Crystal	Space group	observed	Theory	Volume [Å3/atom]
B2 IrAl	-	-	BLYP	14.2
NaBO<sub>2</sub>	R-3c	volume = 11.08 Å³/atom (diffraction)	r²SCAN	10.7